According to SevenNet-l3i5 (machine-learned potential), ZrV5Cr2 [I4/mmm] has an E_form of 0.13 eV/atom.
At the MACE-MPA-0 (machine-learned potential) level, TiMnFe2 [P4/mmm] shows an arithmetic mean of the Voigt and Reuss shear moduli of 73.81 GPa, an E_VRH of 191.7 GPa, a C11 of 257.2 GPa, a C12 of 92.83 GPa, a C13 of 128.6 GPa and a C33 of 214.1 GPa.
At the DFT (r2SCAN) level, SrBa2PbTe4 [P2/m] shows a computed minimum direct band gap of 2.291 eV.
At the PET-OMAD-S (machine-learned potential) level, Mo6Ni7 [R-3m] (uniaxial strain ∥ [1-100]: +1%) shows a strain energy of 0.964 meV per atom and a uniaxial stress σ (positive in tension) of 2.548 GPa.
At the DFT-LDA level, AgIn5 [I4/mcm] (remark: doubtful) shows a N(E) within ~0.4 eV of EF of 0.391 states/eV per atom.
According to DFT (PBEsol), Ge4SSeTe2 [R3m] (R3m ordering, 20% unlike pairs) has a computed bandgap of 0.37 eV.
According to HSE06+D3, CSe [Pnma] (under 1 GPa) has an electron effective mass m* of 0.98 m_e.
At the BLYP level, TiCo2Si6 [P-3m1] (-3% isotropic strain within the (11-20) plane) shows a N(E) within ~0.2 eV of EF of 0.367 states/eV per atom.
At the OFR2 level, ZrTi2Si2 [P4/mbm] (uniaxial strain ∥ [001]: -3%) shows a N(E) within ~0.2 eV of EF of 0.765 states/eV per atom.
At the MACE-MPA-0 (machine-learned potential) level, perovskite lanthanum titanium trioxide [Pnma] (sheared by +4.5% between the [010] and [001] axes) shows a strain energy of 5.064 meV per atom and a shear component of the stress tensor of 2.875 GPa.
At the DFT (PBEsol) level, MgZn2Bi2 [P-3m1] shows a volume per atom of 24.9 Å³/atom.
According to DFT (PBEsol), uranium diarsenide [Pnma] has a cell length a of 7.011 Å, a lattice parameter b of 3.821 Å, a c lattice constant of 9.247 Å, a crystal density of 10.40 g/cm^3 and a ⟨dNN⟩ of 2.764 Å.
At the DFT (r2SCAN) level, Mg2CoO3 [Immm] (remark: not the ground state) shows a crystal density of 4.624 g/cm^3, a ⟨dNN⟩ of 2.078 Å, a cell length a of 2.945 Å, a lattice parameter b of 4.286 Å, a c lattice constant of 8.850 Å and an average distance from the Co site to its 6 nearest neighbors of 2.114 Å.
At the SCAN level, Ba2SO [Pmma] shows a computed minimum direct band gap of 1.727 eV.
According to hybrid DFT (HSE06), Cs4Rb2SbP [P-6m2] (on the lattice of Cs4K2SbP) has a computed minimum direct band gap of 0.864 eV.
At the DFT (r2SCAN) level, Mg2LaTaO6 [R-3] (remark: doubtful) shows a mh* (harmonic average over directions) of 2.716 m_e.
At the DFT (r2SCAN) level, A15 Cr3Os shows a volume per atom of 12.2 Å³/atom. In the lab, Cr3Os (Pm-3n) shows a volume of 12.79 Å³/atom (diffraction).
According to hybrid DFT (HSE06), Nb2Ti2BiSb [I4mm] has an E_form of -0.18 eV/atom.
According to hybrid DFT (HSE06), Nb3B4 [Immm] has a N(E) within ~0.2 eV of EF of 0.253 states/eV per atom.
At the hybrid DFT (HSE06) level, ZnBi2 [P-3m1] (sheared by +5.4% between the [1-100] and [0001] axes) shows an average vF of 8.346 10⁵ m/s.
According to SevenNet-0 (machine-learned potential), BaSr2Ti3O9 [P-3m1] has a bulk elastic modulus of 164 GPa.
According to SevenNet-0 (machine-learned potential), GeSi6C6Sn [R3m] (remark: without LO-TO splitting) has a maximum zone-center phonon frequency (no LO-TO splitting) of 841 1/cm.
According to DFT (r2SCAN), BeTe [F-43m] (+1.2% uniaxial strain along [110]) has an electron effective mass m* of 0.37 m_e.
At the DFT (PBEsol) level, Sc5Co4Pb [P4/mmm] shows a N(E) within ~0.2 eV of EF of 0.518 states/eV per atom, a spin polarisation in the vicinity of the Fermi level of 7.00 %, a maximum atom-resolved spin moment of 0.361 Bohr magnetons, a MAE per atom (> 0 for easy axis) of 0.003 meV per atom, an E_MCA/V (easy axis positive) of 0.032 MJ/m³ and a mL (most magnetic element) of 0.011 Bohr magnetons.